BEEF-vdW run on honeycomb Li2IrO3 finished: calculated least direct gap = 0.34 eV; vs experiment: band gap 0.34 eV (optical conductivity onset)
evGW0 run on AgSbO3 (space group Fd-3m), on the r2SCAN structure finished: calculated least direct gap = 3.09 eV; vs experiment: band gap 2.3 eV (powder, spectroscopic ellipsometry)
r2SCAN+rVV10 run on silver chloride (Ag2Cl13) (space group #2) finished: calculated least direct gap = 0.07 eV
GW (G0W0 from HSE06) run on Ag3SbO4 (space group #91) finished: calculated least direct gap = 2.17 eV, calculated band gap with spin-orbit coupling = 1.73 eV, calculated least direct gap with spin-orbit coupling = 2.14 eV
G0W0 from PBE run on wurtzite-stannite Cu2CdGeS4 (space group #31), r2SCAN-optimized structure finished: calculated least direct gap = 1.54 eV; vs experiment: band gap 2.05 eV (orthorhombic wurtzite-like, quoted from earlier experiment)
GW (G0W0 from HSE06) run on Cu2ZnGeTe3S (space group #8) finished: calculated least direct gap = 0.94 eV
HSE06 run on Ce2H4S (space group #166) finished: calculated least direct gap = 2.68 eV
G0W0 from r2SCAN, plus r2SCAN's shift by spin-orbit coupling run on La2O2Te (space group #139), r2SCAN-optimized structure finished: calculated least direct gap = 3.28 eV
GW (G0W0 from r2SCAN) run on potassium vanadium oxide (K4V2O7) (space group #12) finished: calculated least direct gap = 6.16 eV
HSE06 run on molybdenum oxide (Mo4O11) (space group #9) finished: calculated least direct gap = 0.49 eV
G0W0 from PBE run on thallium copper tin sulfide (Tl2Cu2SnS4) (space group #72), r2SCAN-optimized structure finished: calculated least direct gap = 1.56 eV
HSE06 run on iron chloride (FeCl2) (space group #12) finished: calculated least direct gap = 3.06 eV
G0W0 from HSE06 run on Ag2MoI4O14 (space group #15), r2SCAN-optimized structure finished: calculated least direct gap = 4.55 eV
HSE06 run on KNiCoF6 (space group C2) finished: calculated least direct gap = 3.11 eV
GW (G0W0 from HSE06) run on ordered CuInSe1.5S0.5 (space group #5) finished: calculated least direct gap = 1.14 eV, calculated band gap with spin-orbit coupling = 1.13 eV, calculated least direct gap with spin-orbit coupling = 1.13 eV; vs experiment: CuInSe1.5S0.5 (alloy, I-42d): band gap 1.0 eV (film, spray pyrolysis); CuInSe1.5S0.5 (alloy, I-42d): band gap 1.1 eV (film, 295 K, optical transmission)
r2SCAN+U+rVV10 run on K2NiI2Br2 (space group #69) finished: calculated least direct gap = 1.33 eV, calculated band gap with spin-orbit coupling = 1.25 eV
GW (G0W0 from r2SCAN) run on wurtz-kesterite Cu2ZnSiS4 finished: calculated least direct gap = 3.09 eV, calculated band gap with spin-orbit coupling = 3.08 eV, calculated least direct gap with spin-orbit coupling = 3.08 eV; vs experiment: Cu2ZnSiS4 (wurtz-stannite, Pmn21): smallest direct gap 3.48 eV (single crystal, E parallel to c, extrapolated to 0 K, piezoreflectance), band gap 2.99 eV (indirect, E perpendicular to c, extrapolated to 0 K)
GW (G0W0 from r2SCAN) run on Cu2CdSiTe2Se2 (space group #42) finished: calculated least direct gap = 1.24 eV, calculated band gap with spin-orbit coupling = 1.16 eV, calculated least direct gap with spin-orbit coupling = 1.16 eV
HSE06 run on barium lanthanum oxide (Ba3LaO4) (space group #31) finished: calculated least direct gap = 0.70 eV
GW (G0W0 from r2SCAN) run on Cu2HgSiTe2S2 (space group #5) finished: calculated least direct gap = 0.96 eV, calculated band gap with spin-orbit coupling = 0.92 eV, calculated least direct gap with spin-orbit coupling = 0.92 eV
G0W0 from HSE06 run on β-AgI (space group P63mc), on the r2SCAN+rVV10 structure finished: calculated least direct gap = 3.41 eV; vs experiment: band gap 2.8 eV (wurtzite, 300 K)
GW (G0W0 from r2SCAN) run on KAgSe (space group P4/nmm) finished: calculated least direct gap = 1.86 eV, calculated band gap with spin-orbit coupling = 1.78 eV, calculated least direct gap with spin-orbit coupling = 1.78 eV
GW (G0W0 from r2SCAN) run on Zr2Pd2InBi intermetallic (space group #122) finished: calculated least direct gap = 0.52 eV, calculated band gap with spin-orbit coupling = 0.50 eV, calculated least direct gap with spin-orbit coupling = 0.50 eV
GW (G0W0 from r2SCAN) run on half-Heusler TbNiSb (space group #216) (remark: 4f levels left out) finished: calculated least direct gap = 1.45 eV, calculated band gap with spin-orbit coupling = 0.57 eV, calculated least direct gap with spin-orbit coupling = 1.37 eV
HSE06 run on LaCe2O4Br (space group #10) finished: calculated least direct gap = 2.04 eV
r2SCAN+U run on DyVO3 (space group P21/c) (remark: 4f levels left out) finished: calculated least direct gap = 1.36 eV
HSE06 run on Tl2CrSnBr6 (space group P-1) finished: calculated least direct gap = 2.06 eV, calculated band gap with spin-orbit coupling = 2.02 eV
GW (G0W0 from r2SCAN) run on half-Heusler HfPdSn (space group #216) finished: calculated least direct gap = 1.67 eV, calculated band gap with spin-orbit coupling = 0.54 eV, calculated least direct gap with spin-orbit coupling = 1.48 eV
B3LYP run on ferberite (FeWO4) (space group P2/c), on the r2SCAN+U structure finished: calculated least direct gap = 2.53 eV
G0W0 from r2SCAN run on crocoite (PbCrO4), r2SCAN-optimized structure finished: calculated least direct gap = 3.31 eV; vs experiment: band gap 2.3 eV
evGW0 run on InVO4-III, r2SCAN-optimized structure finished: calculated least direct gap = 5.64 eV
GW (G0W0 from r2SCAN) run on MgCd2O3 (space group Cmc21) finished: calculated least direct gap = 2.67 eV